Calculated properties

We ran DFT (PBEsol) on Lu5BiS4 (Immm, No. 71) and found that its Debye temperature ΘD from the average sound velocity is 255.5 K.
We ran mBEEF on TaAu (P4/mmm) and found that its density of electronic states g(E) within roughly 0.2 eV on either side of the Fermi level is 0.609 states/eV per atom and its average band velocity magnitude at EF is 6.712 10⁵ m/s.
We ran evGW0@r²SCAN on Ba2BiCl (R-3m, No. 166) and found that its calculated minimum direct band gap is 1.900 eV.
We ran SevenNet-0 (machine-learned potential) on Mg3Hg4Se7 (R3m, No. 160) (ordered R3m structure with 43% unlike-atom pairs) and found that its total energy with respect to the R3m configuration with 14% unlike-atom pairs is 9.921 meV atom⁻¹.
We ran HSE06 hybrid DFT on UPdSb2 (P4/nmm) (remark: not the ground state) and found that its density of electronic states g(E) within roughly 0.2 eV on either side of the Fermi level is 0.340 states/eV per atom, its spin polarization near the Fermi level is -14.09 % and its maximum spin magnetic moment on a single atom is 2.085 μ_B.
When calcium thiosilicate (P2_1/m, No. 11) is calculated with r2SCAN meta-GGA, the reciprocal of the direction-averaged inverse hole effective mass is 0.789 mₑ.
We ran MACE-MPA-0 (machine-learned potential) on HgFeRh4Al2 (P4/mmm, No. 123) and found that its formation enthalpy is -0.47 eV/atom.
We ran PET-OMAD-S+D3(BJ) (machine-learned potential) on C8H14O4 (P1, No. 1) (at a pressure of 0.5 GPa) and found that its volume is 7.6 Å^3/atom. When C8H14O4 (P1) at ambient pressure is measured, the volume is 8.53 Å³/atom (296 K, diffraction).
We ran SevenNet-l3i5 (machine-learned potential) on Cd8Pb (I4/mmm, No. 139) and found that its volume is 24.3 Å^3/atom.
When Sc3Ni2Hg (P4/mmm) is calculated with DFT (PBEsol), the density of electronic states g(E) within roughly 0.2 eV on either side of the Fermi level is 0.728 states/eV per atom.
We ran GW (G0W0 from PBE) on Sn6H18F2N2Pd (C2/m, No. 12) (at a pressure of 1.5 GPa) and found that its calculated VBM–CBM gap is 3.51 eV.
We ran MACE-MPA-0 (machine-learned potential) on Ir2Ni4Al2C (P4/mmm, No. 123) and found that its polycrystalline shear modulus in the Voigt-Reuss-Hill approximation is 81.54 GPa, its polycrystalline Young's modulus (Hill) is 217.1 GPa, its elastic stiffness constant C11 is 351.4 GPa, its elastic stiffness constant C12 is 134.9 GPa, its elastic stiffness constant C13 is 174.1 GPa and its elastic stiffness constant C33 is 269.1 GPa.
We ran r²SCAN+D3(BJ) on ditellurium iodide (C2/m, No. 12) (+2.25% shear, axes [001] and [010]) and found that its energy relative to the unstrained structure is 0.787 meV atom⁻¹ and its τ is 0.288 GPa.
We ran HSE06 hybrid DFT on Ni3Sn-type Ni3In ([0001] axis strained uniaxially by -0.8%) (remark: doubtful) and found that its energy relative to the unstrained structure is 0.344 meV atom⁻¹ and its uniaxial stress (tension positive) is -1.349 GPa.
We ran SevenNet-l3i5 (machine-learned potential) on yttrium borate (R-3c, No. 167) and found that its softest optical mode frequency at q = 0 (negative if unstable) is 109.9 cm^-1.
We ran MACE-MPA-0 (machine-learned potential) on ZrFeRhIn (F-43m, No. 216) (remark: without LO-TO splitting) and found that its highest Γ-point phonon frequency is 174 cm^-1.
We ran optB86b-vdW on Ru3Pt2Ni (C2/m) and found that its calculated VBM–CBM gap is 0.00 eV.
When Ca2MgCu4Ga3 (P-4m2, No. 115) is calculated with DFT (PBEsol), the volume is 17.8 Å^3/atom.
We ran MS-PBEl on CdHfRh4Zn2 (P4/mmm, No. 123) (remark: doubtful: it includes the strain energy of another functional's geometry) and found that its formation enthalpy is -0.55 eV/atom.
When Tl3WO3F3 (R3) is calculated with r2SCAN meta-GGA (remark: doubtful: it relaxed to a cell whose proportions differ from the given one's by over 8%), the calculated minimum direct band gap is 3.913 eV.
When Sc4As2Se3 (C2/m, No. 12) ([010] axis strained uniaxially by +1.5%) is calculated with DFT (PBEsol), the energy relative to the unstrained structure is 1.343 meV atom⁻¹ and the uniaxial stress (tension positive) is 1.379 GPa.
When SbTeBr (P3m1) is calculated with DFT-LDA, the volume is 30.7 Å^3/atom.
When AlCu5 (P2/m, No. 10) is calculated with SevenNet-l3i5 (machine-learned potential), the volume is 12.3 Å^3/atom.
When D023 MnPd3 ((100) plane strained biaxially by +2%, remaining dimensions unchanged) is calculated with DFT (PBEsol), the calculated VBM–CBM gap is 0.00 eV.